{"formula": "diamond cubic silicon", "sg": "Fd-3m", "case": "(111) surface plane, 15.7 Å film with H-terminated surfaces", "xc": "DFT-LDA", "ionization potential [eV]": 4.7}
{"formula": "BiSbTe3", "sg": "Cm", "case": "sheet, 1 layer", "xc": "r2SCAN+D4", "electron affinity (EA) [eV]": 4.2}
{"formula": "LaRhGe3", "sg": "I4mm", "case": "(100) surface, 4.5 Å film", "xc": "r2SCAN meta-GGA", "work function φ [eV]": 4.3}
{"formula": "Cd3F2Br3Cl", "sg": "Fmm2", "xc": "DFT (PBEsol)", "calculated electronic band gap [eV]": 1.9}
{"formula": "HfSn3S8", "sg": "C2/m", "xc": "r2SCAN+D3(BJ)", "calculated electronic band gap [eV]": 0.9}
{"formula": "cuprite-type silver(I) oxide", "case": "H atom occupying an O lattice site (H_O), substituted fraction x = 1/8", "xc": "PBE+D3", "remark": "doubtful: it includes the strain energy of another functional's geometry", "ΔE_sub [eV]": 0.9}
{"formula": "ordered GeS0.5Te0.5", "sg": "Cm", "case": "(010) surface plane, 6.0 Å thick layer", "xc": "DFT-LDA", "ionization potential [eV]": 5.0}
{"formula": "Pb3SiSn4", "sg": "Cm", "xc": "PET-OMat-S (machine-learned potential)", "E_form [eV atom⁻¹]": 0.2}
{"formula": "HfMoCN", "sg": "P3m1", "case": "neutral C vacancy, 36-atom cell", "xc": "DFT (PBE)", "density of states N(E) averaged over approximately EF ± 0.4 eV [states/eV per atom]": 0.401}
{"formula": "TiW2", "sg": "C2/m", "case": "(110) surface, 7.8 Å film", "xc": "DFT (PBE)", "work function φ [eV]": 3.9}
{"formula": "Mg2PCl", "sg": "P3m1", "xc": "DFT (PBE)", "V/N [Å^3/atom]": 22}
{"formula": "ScGaN2", "sg": "R-3m", "case": "Y substituting for Sc, 1 in 7", "xc": "DFT (PBEsol)", "lattice constant a [Å]": 3.132, "c lattice constant [Å]": 14.83, "⟨dNN⟩ (dopant site, 6-fold coordination) [Å]": 2.290, "lattice volume change on a per-atom basis [%]": 2.279}
{"formula": "Sc2InN3", "sg": "I4/mmm", "case": "(110) surface, 4.5 Å film", "xc": "DFT (PBEsol)", "average distance from each atom to its closest neighbor [Å]": 2.157, "film thickness t from the outermost nuclear positions [Å]": 2.381, "minimum distance between any two atoms [Å]": 2.105}
{"formula": "ordered InTe0.5Se0.5", "sg": "P4/mmm", "xc": "DFT (PBE)", "transverse acoustic velocity vT in polycrystalline form [km s⁻¹]": 1.833, "Debye temperature (elastic) [K]": 199.1}
{"formula": "stishovite (silica)", "case": "(100) surface plane, 6.3 Å thick layer", "xc": "HSE06@PBE", "electron affinity (EA) [eV]": 3.5, "expt.": "SiO2 (phase not stated): electron affinity = 0.9 eV"}
{"formula": "ordered Cd0.4Zn0.6S0.8Se0.2", "sg": "R3m", "xc": "Stillinger-Weber (force field)", "softest optical mode frequency at q = 0 (negative if unstable) [cm^-1]": 50.01}
{"formula": "cobalt nickel silicide CoNiSi2", "sg": "Pmn21", "case": "neutral Ni-on-Si antisite defect (Ni_Si) (site 1 of 2), -1.5% biaxial epitaxial strain on (100) (ordered-phase indexing), 32-atom simulation cell", "xc": "DFT (PBEsol)", "average outward movement of the atoms coordinating the defect site [Å]": 0.033, "maximum host-atom displacement [Å]": 0.144}
{"formula": "GeSi3", "sg": "P2/m", "xc": "optB88-vdW", "remark": "doubtful: it includes the strain energy of another functional's geometry", "E_form [eV atom⁻¹]": 0.0}
{"formula": "Ag-Al compound Ag3Al4", "sg": "C2/m", "case": "(100) surface plane, 17.2 Å thick layer", "xc": "WC", "remark": "doubtful: it includes the strain energy of another functional's geometry", "surface energy [J/m^2]": 1.2}
{"formula": "C3Si", "sg": "R3m", "case": "(11-20) surface plane, 8.5 Å thick layer", "xc": "PW91", "work function φ [eV]": 4.9}
{"formula": "WRuIr2O8", "sg": "Cmmm", "case": "neutral Ir vacancy, 24-atom cell, from the pure elements", "xc": "DFT (PBE)", "defect formation enthalpy ΔHf [eV]": 0.5}
{"formula": "Pt-Ni-Al compound PtNi4Al5", "sg": "P4/mmm", "case": "(110) surface plane, 8.2 Å thick layer", "xc": "DFT (PBE)", "work function φ [eV]": 4.6}
{"formula": "Si3GeSn2", "sg": "P3m1", "case": "neutral Si vacancy (next to 3 Ge and 1 Si), 24-atom cell, from the pure elements", "xc": "PET-OMat-S (machine-learned potential)", "defect formation enthalpy ΔHf [eV]": 1.7}
{"formula": "zirconium disilicide", "sg": "Fddd", "case": "(001) surface plane, 6.7 Å thick layer", "xc": "DFT (PBE)", "work function φ [eV]": 3.5, "expt.": "ZrSi2 (Cmcm): work function = 4.1 eV"}
{"formula": "MgZnO2", "sg": "R-3m", "xc": "PBE+D3(BJ)", "remark": "doubtful: it includes the strain energy of another functional's geometry", "E_form [eV atom⁻¹]": -2.1}
{"formula": "TiSnS2Te2", "sg": "P3m1", "case": "Ga substituting for Sn, 1 in 4", "xc": "optB88-vdW", "remark": "doubtful", "density of states N(E) averaged over approximately EF ± 0.4 eV [states/eV per atom]": 0.380}
{"formula": "ordered In0.25Ga0.75N", "sg": "P3m1", "case": "neutral In vacancy defect (Vac_In), 32-atom simulation cell", "xc": "DFT (PBEsol)", "remark": "doubtful: the moment doesn't fit the electron count, so bands are partly filled on this k-mesh", "calculated max. energy gap near EF [eV]": 0.300, "calculated highest occupied to lowest unoccupied eigenvalue gap [eV]": 0.000, "expt.": "In0.25Ga0.75N (alloy, P63mc): band gap = 2.55 eV (film, 105 nm, 295 K, optical transmission)"}
{"formula": "gallium(II) sulfide", "sg": "P-6m2", "case": "isolated sheet, 3 ML", "xc": "r2SCAN+D3(BJ)", "electron affinity (EA) [eV]": 3.9}
{"formula": "antipolar orthorhombic hafnia", "case": "(001) surface plane, 5.0 Å thick layer", "xc": "vdW-DF-C09", "ionization potential [eV]": 7.3}
{"formula": "EuGe2-type calcium disilicide", "sg": "P-3m1", "case": "(11-20) surface plane, 15.5 Å thick layer", "xc": "r2SCAN meta-GGA", "remark": "doubtful: it includes the strain energy of another functional's geometry", "surface energy [J/m^2]": 0.7}
{"formula": "Ga4GeS8", "sg": "C2/m", "case": "As atom occupying a S lattice site (As_S) (next to 2 Ga and 1 Ge), substituted fraction x = 1/24", "xc": "r2SCAN meta-GGA", "calculated max. energy gap near EF [eV]": 0.518, "calculated highest occupied to lowest unoccupied eigenvalue gap [eV]": 0.518}
{"formula": "NaAuTe", "sg": "P63/mmc", "case": "I substituting for Te, 1 in 8", "xc": "PBE+D3(BJ)", "calculated highest occupied to lowest unoccupied eigenvalue gap [eV]": 0.000}